Simulation summary

Calculations on Ge1 N8 Si2 Sn3 [Pm, no. 6] (external pressure of 4 GPa) with mBJ+SOC yield a calculated band gap of 2.49 eV.

With PBEsol, we obtain for delafossite copper aluminum oxide [R-3m, no. 166] ((0001)-plane biaxial strain: -0.8%) a volume of 9.8 Å³/atom. In the lab, unstrained CuAlO2 (R-3m) shows a volume of 10.04 Å³/atom (diffraction).